Computed values

crystal  space group  case  functional  remark  result  measured
barium zincate  Pna21  (100)-oriented surface, 12.6 Å film  HSE06  -  γ_surf 0.46 J m-2  -
Ir3Ni  P4/mmm  -  PBEsol  -  Debye temperature (elastic) 439.7 K  -
Pt5In2  Cccm  neutral O interstitial, 28-atom cell  MS-B86bl  -  density of states within about 0.4 eV of the Fermi energy 0.529 states/eV per atom  -
Ag4CuIn3  P3m1  (11-20)-oriented surface, 7.7 Å film  PBEsol  -  workfunction 4.16 eV  -
La2Ir2Pt2P3  I-4m2  (100)-oriented surface, 6.1 Å film  PBEsol  -  γ_surf 1.67 J m-2  -
UPt  R-3m  (11-20) surface, 8.5 Å film  PBEsol+SOC  doubtful  workfunction 3.73 eV  -
Ta4FePt  P4/mcc  (101)-oriented surface, 7.9 Å film  HSE06  -  workfunction 4.34 eV  -
Nb2MoNi  P4/mmm  (110) surface, 4.5 Å film  r2SCAN  -  γ_surf 2.26 J m-2  -
Ba4SbSe2Br  I4/mmm  neutral Br vacancy, 32-atom cell, from the pure elements  PBEsol  -  E_form 4.18 eV  -
Sc4Ni2ZnGa  R-3m  Li at the Ni position, 1 in 8  r2SCAN  -  lattice parameter along the a axis 4.590 Å; length of lattice vector c 22.82 Å; ⟨d_NN⟩ (dopant site, 8-fold coordination) 2.916 Å; ΔV_atom/V_atom 1.545 %  -
BaInTaO5  C2/c  (110) surface, 11.0 Å film  MACE-MPA-0+D3(BJ) (machine-learned potential)  -  γ_surf 0.97 J m-2  -
MgNi2Ga  P4/mmm  -  PBEsol  -  density of states within about 0.2 eV of the Fermi energy 0.555 states/eV per atom; average electron speed at the Fermi level 4.902 10⁵ m/s; arithmetic mean of the Voigt and Reuss shear moduli 44.75 GPa; Young's modulus E in the Hill approximation 119.5 GPa; elastic tensor component C11 146.2 GPa; elastic tensor component C12 116.2 GPa  -
NiPS  P21/c  -  MACE-MPA-0 (machine-learned potential)  -  cell volume per atom 14.7 Å³ per atom  NiPS (P213): volume = 14.16 Å³/atom (diffraction)
FrAsH  C2/m  (010)-oriented surface, 8.6 Å film  r2SCAN  -  conduction band minimum below the vacuum level 2.39 eV  -
CoAl6Si2  P31m  Ni at the Si position, 1 in 12  HSE06  -  density of states within about 0.4 eV of the Fermi energy 0.205 states/eV per atom  -
eta-uranium trioxide  -  (100)-oriented surface, 13.0 Å film  HLE16  -  IP 8.94 eV  -